With r²SCAN, we obtain for Ba2Ga2H9F in R3 a calculated band gap of 3.8 eV. Calculations on RbPtBr3 in C2/m with r²SCAN+rVV10 yield a volume of 33 Å³/atom. Calculations on KLi2Pd2 in P4/nmm with r²SCAN yield a share of sunlight that a flat surface absorbs of 36 %, a plasmonic quality −ε1/ε2 at 633 nm of 0.52, a reflectance at 633 nm of 50 %, a transmittance of daylight through a film 10 nm thick of 53 %, a contrast of the reflectance between polarisations at 633 nm of 16 points and a ratio of the second-greatest to the greatest of the three principal plasma energies of 1. With r²SCAN, we obtain for K2Ca(TeO3)2 in R-3m a density of 3.85 g/cm³, an energy above competing phases of 32 meV/atom and a cohesive energy of 4.14 eV/atom. Calculations on Li6O2(O2) in P31 with r²SCAN yield a volume of 9 Å³/atom. Calculations on NaAl(TeO3)F2 in P21/c with r²SCAN yield a volume of 14 Å³/atom. Calculations on ThCo2B2N in I4/mmm with r²SCAN yield a formation energy of -0.7 eV/atom. With HSE06, we obtain for NaMgAs in Pnma a formation energy of -0.7 eV/atom. With a calculation of effective masses (r²SCAN on HSE06+D3's structure, without spin-orbit coupling), we obtain for NaTlSe2 in I4/mcm a mean hole mass of 1.02 mₑ, a density-of-states mass of the electrons of 0.87 mₑ, an electron mass in the lightest direction of 0.17 mₑ, an electron mass in the heaviest direction of 0.86 mₑ, an electrons' distance to the next band at their edge of 1.38 eV and a density-of-states mass of the holes of 2.57 mₑ. With r²SCAN, we obtain for Mg6V4As2O21 in C2 a volume of 12 Å³/atom. With r²SCAN, we obtain for Nb2CS in R3m a density of 7.00 g/cm³, a cohesive energy of 6.73 eV/atom and a states at Fermi level of 0.472 per eV per atom. With r²SCAN+rVV10, we obtain for LuThO3I in P4/nmm a lowest optical vibration at Γ of 42 cm⁻¹, a highest vibration at Γ, with the longitudinal shift of 597 cm⁻¹ and a least principal static permittivity of 7.91. Calculations on Pd3Pb in Pm-3m with r²SCAN yield a density of 12.95 g/cm³, a cohesive energy of 4.10 eV/atom and a states at Fermi level of 0.175 per eV per atom. In experiments on Pd3Pb (Pm-3m), the density is 13.32 g/cm³ (zvyagintsevite). Calculations on MgPt3O6 in Cmmm with HSE06 yield a calculated least direct gap of 1.41 eV, a density of 10.61 g/cm³ and an energy above competing phases of -59 meV/atom. Calculations on Li2Zn2In3P5 in I-4m2 (wavelength: 10600) with at 10600 nm, r²SCAN carried to HSE06's gap by Miller's rule yield a largest phase-matched effective d at 10600 nm of 0.00 pm/V, a phase-matched d²/n³ at 10600 nm of 0.00 pm²/V², a powder's d at 10600 nm of 49.50 pm/V and a largest d for like polarisations at 10600 nm of 67.63 pm/V. Calculations on IrSbP in P21/c with r²SCAN yield a calculated least direct gap of 1.15 eV. Calculations on half-Heusler ZrNiGe in F-43m (temperature: 300) with Boltzmann equation in r²SCAN yield a mean lattice thermal conductivity in r2SCAN at 300 K of 20.2 W/(m K). With r²SCAN, we obtain for KBCN in Cc a formation energy of -0.1 eV/atom. With r²SCAN, we obtain for TiRh2Be in Fm-3m a volume of 13 Å³/atom. Calculations on NbBr2F in C2/m with r²SCAN yield a least plasma energy over polarisations of 0.08 eV, a share of sunlight that a flat surface absorbs of 73 %, a plasmonic quality −ε1/ε2 at 633 nm of 0.00, a reflectance at 633 nm of 6 % and a transmittance of daylight through a film 10 nm thick of 94 %. With r²SCAN, we obtain for PbCl2-type ThS2 in Pnma a volume of 23 Å³/atom. In experiments on it, the volume is 22.25 Å³/atom (diffraction). With r²SCAN, we obtain for LiAlTi2N4 in P2/m a volume of 9 Å³/atom. With r²SCAN, we obtain for Y3Ru2Ge3 in Cmcm (wavelength: 633, thickness: 10) a least plasma energy over polarisations of 1.80 eV, a reflectance at 633 nm of 44 %, a plasmonic quality −ε1/ε2 at 633 nm of 0.00, a lightness L* of 72, a redness a* of 1 and a yellowness b* of 0.00. With r²SCAN, we obtain for La2Au in Cmc21 a net magnetic moment of 0.0 μB/atom. With r²SCAN, we obtain for Sr2N in P-3m1 a density of 3.51 g/cm³, an energy above competing phases of -92 meV/atom, a cohesive energy of 3.47 eV/atom and a states at Fermi level of 0.28 per eV per atom. In the lab, Sr2N (R-3m) shows a density of 3.547 g/cm³ (X-ray). With isotropic Eliashberg theory in PBEsol, we obtain for AuBi2 in Pa-3 a superconducting temperature by isotropic Eliashberg theory of 1.6 K. Calculations on VSbO4 in C2/c with r²SCAN yield a volume of 13 Å³/atom. Calculations on L21 LuAu2In with r²SCAN yield a volume of 20 Å³/atom. Experimentally, LuAu2In (Fm-3m) has a volume of 19.84 Å³/atom (diffraction). With Boltzmann equation in PET-MAD, on a structure that the potential relaxed and DFT didn't, we obtain for TaBO4 in I41/amd (temperature: 300, grain: 20) a share of the lattice thermal conductivity that is tunnelling between modes at 300 K by the Boltzmann equation in a learned potential of 1 %, a share of the heat-carrying phonons' scattering that is by four-phonon collisions at 300 K by the Boltzmann equation in a learned potential of 3 %, a free path beyond which half of the heat is carried at 300 K by the Boltzmann equation in a learned potential of 177.6 nm and a mean lattice thermal conductivity in grains of 20 nm at 300 K by the Boltzmann equation in a learned potential of 8.41 W/(m K). With r²SCAN+rVV10, we obtain for CsAgCdSe2 in Cmme a largest Brillouin figure n⁷p²/ρv of 1335 10⁻⁹ m² s/kg, a change of the mean refractive index with pressure of 40.90 10⁻³ per GPa, a largest stress-optic coefficient of 28.45 per TPa and a largest acousto-optic figure of merit for longitudinal sound of 103.62 10⁻¹⁵ s³/kg. Calculations on K2SnF6 in P-31c with PBE0 yield a calculated least direct gap of 8.65 eV, a calculated band gap with spin-orbit coupling of 8.63 eV and a density of 2.97 g/cm³. With vdW-DF-cx, we obtain for LiHF2 in R-3m a calculated band gap of 8.3 eV.